formula	space group	functional	result	experiment
HfWV₂S₈	P2/m	MACE-MPA-0 (machine-learned potential)	Hill shear modulus 48.40 GPa; aggregate Young's modulus Y (VRH) 114.8 GPa; Poisson's ratio (Voigt–Reuss–Hill average) 0.186; longitudinal sound speed in the polycrystalline material 4.762 km/s; speed of sound (shear waves, polycrystal) 2.959 km/s; θ_D^el 370.2 K	-
RuVO₄	P2₁/c	SevenNet-0 (machine-learned potential)	Hill shear modulus 66.56 GPa; aggregate Young's modulus Y (VRH) 183.8 GPa; Poisson's ratio (Voigt–Reuss–Hill average) 0.381; longitudinal sound speed in the polycrystalline material 7.498 km/s; speed of sound (shear waves, polycrystal) 3.292 km/s; θ_D^el 518.3 K	-
spinel Hf₃N₄	-	DFT (PBEsol)	Hill shear modulus 96.33 GPa; aggregate Young's modulus Y (VRH) 254.2 GPa; elastic stiffness constant C11 331.3 GPa; elastic stiffness constant C12 185.8 GPa; elastic stiffness constant C44 116.2 GPa	-
β-CdIn₂Se₄	I4̄	DFT (r2SCAN)	Hill shear modulus 15.55 GPa; aggregate Young's modulus Y (VRH) 39.81 GPa; elastic stiffness constant C11 40.82 GPa; elastic stiffness constant C12 23.02 GPa; elastic stiffness constant C13 25.00 GPa	-
Ga5AlAs6	Cm	GFN1-xTB (tight binding)	Hill shear modulus 29.32 GPa; aggregate Young's modulus Y (VRH) 74.74 GPa; Poisson's ratio (Voigt–Reuss–Hill average) 0.275; empirical Vickers hardness estimate 4.427 GPa; longitudinal sound speed in the polycrystalline material 4.418 km/s; speed of sound (shear waves, polycrystal) 2.463 km/s	-
BaHfS₃	I4/mcm	DFT (PBEsol)	Hill shear modulus 37.16 GPa; aggregate Young's modulus Y (VRH) 96.62 GPa; energy per atom referenced to the P4mm structure -30.55 meV atom⁻¹; Poisson's ratio (Voigt–Reuss–Hill average) 0.300; longitudinal sound speed in the polycrystalline material 4.766 km/s	-
SnSiO₄	F4̄3m	DFT (PBEsol)	Hill shear modulus 22.26 GPa; aggregate Young's modulus Y (VRH) 62.64 GPa; elastic stiffness constant C11 126.6 GPa; elastic stiffness constant C12 104.5 GPa; elastic stiffness constant C44 35.48 GPa	-
Zn2SSe	P3m1	DFT-LDA	Hill shear modulus 29.07 GPa; aggregate Young's modulus Y (VRH) 77.42 GPa; elastic stiffness constant C11 117.4 GPa; elastic stiffness constant C12 60.47 GPa; elastic stiffness constant C13 48.22 GPa	-
CuZn2ScSe4	I-42m	PET-OMat-S (machine-learned potential)	Hill shear modulus 17.81 GPa; aggregate Young's modulus Y (VRH) 48.36 GPa; elastic stiffness constant C11 70.37 GPa; elastic stiffness constant C12 47.92 GPa; elastic stiffness constant C13 49.68 GPa; elastic stiffness constant C33 75.26 GPa	-
Na₂Pd₃Se₄	Fddd	PET-OMAD-S (machine-learned potential)	Hill shear modulus 8.28 GPa; aggregate Young's modulus Y (VRH) 22.51 GPa; Poisson's ratio (Voigt–Reuss–Hill average) 0.359; longitudinal sound speed in the polycrystalline material 2.572 km/s; speed of sound (shear waves, polycrystal) 1.206 km/s; θ_D^el 144.1 K	-
Fe₂PtNi₅	P4/mmm	PET-OMat-S (machine-learned potential)	Hill shear modulus 93.93 GPa; aggregate Young's modulus Y (VRH) 225.2 GPa; elastic stiffness constant C11 203.9 GPa; elastic stiffness constant C12 83.13 GPa; elastic stiffness constant C13 86.92 GPa; elastic stiffness constant C33 198.6 GPa	-
NbN	I4₁md	MACE-MPA-0 (machine-learned potential)	Hill shear modulus 161.7 GPa; aggregate Young's modulus Y (VRH) 421.2 GPa; elastic stiffness constant C11 646.2 GPa; elastic stiffness constant C12 225.6 GPa; elastic stiffness constant C13 218.8 GPa; elastic stiffness constant C33 578.2 GPa	NbN (hexagonal epsilon-NbN, P63/mmc): shear modulus = 200.5 GPa (ceramic, 300 K, ultrasonic interferometry); NbN (ε, hexagonal, P63/mmc): Young's modulus = 480 GPa
Mg₃ZnO₄	Pm3̄m	rigid-ion Morse (force field)	Hill shear modulus 103.5 GPa; aggregate Young's modulus Y (VRH) 258.8 GPa; energy per atom referenced to the P4/mmm structure 0.59 meV atom⁻¹; Poisson's ratio (Voigt–Reuss–Hill average) 0.251; longitudinal sound speed in the polycrystalline material 8.346 km/s; speed of sound (shear waves, polycrystal) 4.816 km/s	-
Nb₂SnO₆	P3̄m1	SevenNet-0 (machine-learned potential)	Hill shear modulus 61.50 GPa; aggregate Young's modulus Y (VRH) 161.5 GPa; elastic stiffness constant C11 240.5 GPa; elastic stiffness constant C12 129.7 GPa; elastic stiffness constant C13 88.80 GPa; elastic stiffness constant C33 209.9 GPa	-
hexagonal close-packed Al	-	SevenNet-l3i5 (machine-learned potential)	Hill shear modulus 17.27 GPa; aggregate Young's modulus Y (VRH) 48.08 GPa; elastic stiffness constant C11 116.1 GPa; elastic stiffness constant C12 73.85 GPa; elastic stiffness constant C13 58.23 GPa; elastic stiffness constant C33 79.67 GPa	Al (Fm-3m): shear modulus = 26 GPa (typical value); Al (fcc, Fm-3m): Young's modulus = 70 GPa
CsCl-type RuSi	Pm3̄m	DFT (r2SCAN)	Hill shear modulus 116.5 GPa; aggregate Young's modulus Y (VRH) 307.5 GPa; elastic stiffness constant C11 549.2 GPa; elastic stiffness constant C12 153.5 GPa; elastic stiffness constant C44 80.45 GPa; Poisson's ratio (Voigt–Reuss–Hill average) 0.320	-